DFT results

At the r2SCAN level, CaPtSi [Pnma] shows a cell length a of 7.142 Å, a cell parameter along the b axis of 4.361 Å, a length of lattice vector c of 7.174 Å, a density of 7.824 g/cm^3, an average nearest-neighbor distance ⟨dNN⟩ of 2.655 Å and a minimum interatomic distance of 2.495 Å. Measurements on it find a = 7.115, b = 4.336, c = 7.232 Å (single crystal, single-crystal diffraction, on the paper's own axes).

At the HSE06 level, Cs substituting for Rb in RbKPtTe2 [Imm2] (1 in 8) shows a cell length a of 4.007 Å, a cell parameter along the b axis of 8.111 Å, a length of lattice vector c of 10.65 Å, a mean distance between the dopant and its 17 nearest neighbours of 4.125 Å and a relative change in mean atomic volume of 0.726 %.

At the HSE06 level, Nb7C3N4 [P-6m2] shows an elastic constant C33 of 864.4 GPa, an elastic constant C44 of 156.7 GPa and a VRH Poisson's ratio of 0.244.

At the PBEsol+SOC level, the (100) face of BaMnP [P4/nmm] (thickness t = 3.8 Å) shows a magnetization M of 0.8 μB/atom.